ScIn2Ga2N5 (Imm2) was studied in r2SCAN+D3(BJ)-ATM+SOC (remark: doubtful: it includes the strain energy of another functional's geometry), where its E_form equals -0.6 eV per atom.

Within DD-RSH-CAM, K4SiCN4 (C2/m) is found to have a theoretical energy gap of 4.1 eV.

ZnCdBr4 (P2221) was studied in GGA-PBEsol (remark: without LO-TO splitting), where its highest phonon wavenumber at q = 0 (without LO–TO splitting) equals 222 cm-1.

Mg3Zr2TiPd6 (Immm) was studied in HISS, where its theoretical energy gap equals 0.0 eV.

CaRu2Sb2 (I4/mmm) (on the lattice of LaRu2Sb2) was studied in HSE, where its lowest zone-centre optic mode frequency (negative when imaginary) equals 107.5 cm-1.

Within PET-OMat-S (machine-learned potential), SiSSe (Cc) is found to have a volume per atom of 26 Å³/atom.

Within WC, BeZn3S4 (P-43m) (remark: doubtful: it includes the strain energy of another functional's geometry) is found to have an E_form of -0.9 eV per atom.

SrGeS2 (R-3m) was studied in GLLB-SC (remark: doubtful), where its hole eff. mass (directional harmonic avg.) equals 0.658 m₀.

Within HISS+SOC, CsLiAu2F8 (Imm2) is found to have a lowest zone-centre optic mode frequency (negative when imaginary) of -202.7 cm-1.

Within r²SCAN, Al2PSb (Pmc21) (+2.4% uniaxial strain along [001], other dimensions held) is found to have an energy difference ΔE with respect to the unstrained lattice of 6.426 meV/atom and a uniaxial stress (tension positive) of 3.425 GPa.

Gd3KNa2S6 (C2/m) was studied in SevenNet-0 (machine-learned potential), where its bulk elastic modulus equals 43 GPa.

Within HISS+SOC, La4PAsSb2 (P2/m) is found to have a density of electronic states g(E) within roughly 0.2 eV on either side of the Fermi level of 0.050 states/eV per atom.

BaSrMg4 (F-43m) was studied in r2SCAN+D3(BJ) (remark: doubtful: it includes the strain energy of another functional's geometry), where its E_form equals -0.1 eV per atom.

Within r2SCAN+rVV10, 4H-SnS2 (P63mc) is found to have a lowest zone-centre optic mode frequency (negative when imaginary) of 26.59 cm-1.

delafossite CuInO2 (R-3m) was studied in DFT-LDA (remark: without LO-TO splitting), where its highest phonon wavenumber at q = 0 (without LO–TO splitting) equals 676 cm-1. In the lab, it shows a highest zone-centre phonon of 678 cm⁻¹ (3-layer polytype, powder, Raman).

Within GGA-PBEsol, BaMnWO6 (P312) (-1% uniaxial strain along [11-20]) (remark: without LO-TO splitting) is found to have a highest phonon wavenumber at q = 0 (without LO–TO splitting) of 784 cm-1.

ZrSi4C5 (I-4) was studied in GGA-PBEsol, where its lowest zone-centre optic mode frequency (negative when imaginary) equals 226.1 cm-1.

Within MACE-MPA-0+D3(BJ) (machine-learned potential), Al2BP3 (Imm2) is found to have a volume per atom of 17 Å³/atom.

hcp Cd (at 1.5 GPa) was studied in GGA-PBEsol, where its lowest zone-centre optic mode frequency (negative when imaginary) equals 40.24 cm-1, its phonon-limited basal-plane resistivity at 300 K equals 7.048 μΩ·cm, its ρ_c (phonon-limited, 300 K) equals 9.914 μΩ·cm, its electron-phonon coupling strength λ equals 0.463 and its electron mean free path λ (300 K) equals 16.10 nm. As measured, Cd (P63/mmc) at ambient pressure has a resistivity of 6.87 μΩ cm (single crystal, in the basal plane, 298 K) and an electron–phonon coupling constant of 0.38 (by McMillan's formula, inverted McMillan formula from Tc and the Debye temperature). As measured, Cd (hexagonal, P63/mmc) at ambient pressure has a resistivity of 7.79 μΩ cm (single crystal, along c, 273 K).

HfSb2 (P4/nmm) was studied in HSE, where its theoretical energy gap equals 0.0 eV.

Cu2PbSeTe2 (Cmc21) was studied in r²SCAN, where its E_form equals -0.2 eV per atom.

Mg2Ge4S3Se3 (Cm) was studied in GGA-PBEsol, where its E_form equals -0.6 eV per atom.

Sr2MgB2O6 (C2/m) was studied in GGA-PBEsol, where its lowest zone-centre optic mode frequency (negative when imaginary) equals 104.7 cm-1, its average κ_L at 300 K equals 3.988 W m-1 K-1 and its directionally averaged lattice thermal conductivity at 300 K without isotope scattering equals 4.062 W m-1 K-1.

Ba5Se4Te (Immm) was studied in HSE, where its lowest zone-centre optic mode frequency (negative when imaginary) equals 46.68 cm-1.

KLiB2O4 (I-4) was studied in r²SCAN, where its density ρ equals 3.022 g cm⁻³, its mean nearest-neighbor separation equals 1.717 Å, its unit cell dimension a equals 4.688 Å, its c equals 6.585 Å, its mean interatomic distance between potassium and its 26 nearest neighbouring atoms equals 2.919 Å and its mean interatomic distance between lithium and its 26 nearest neighbouring atoms equals 2.918 Å.

Within EV93, BaSrBiF (P4/nmm) (remark: doubtful) is found to have a mean electronic dielectric constant ε_∞ of 7.513 and a n_∞ (orientational average) of 2.741.

Within r2SCAN+rVV10, WCu (P4/mmm) is found to have a volume per atom of 14 Å³/atom.

NbRu2 (Fd-3m) was studied in SG4, where its lowest zone-centre optic mode frequency (negative when imaginary) equals -118.7 cm-1.

CrHfAs2 (P-3m1) (-1% biaxial strain in the (0001) plane) was studied in r²SCAN, where its unit cell dimension a equals 3.671 Å, its c equals 6.259 Å, its density ρ equals 8.646 g cm⁻³, its mean nearest-neighbor separation equals 2.598 Å, its smallest first-neighbour distance of chromium equals 2.559 Å and its maximum first-shell Cr–neighbour separation r_max equals 2.559 Å.

MgZnSe2 (R3m) (at 6 GPa) was studied in PET-OMat-S (machine-learned potential), where its volume per atom equals 23 Å³/atom.

RuCo2Si3 (P4/mmm) was studied in DFT-LDA, where its volume per atom equals 11 Å³/atom.

Within r²SCAN, BaMgAs2 (P-6m2) is found to have a volume per atom of 28 Å³/atom.